Crystal; Symmetry; System; Theory; Volume per atom [A^3/atom]; observed
Ag2 Cd1 Ge1 Se3 Te1; Cm, no. 8; uniaxial strain ε = +0.5% along [100]; SOGGA; 26.6; -
RbCr5S8; C2/m; +0.5% biaxial strain in the (001) plane; PBEsol; 18.2; unstrained RbCr5S8 (C2/m): volume 18.40 Å³/atom (diffraction)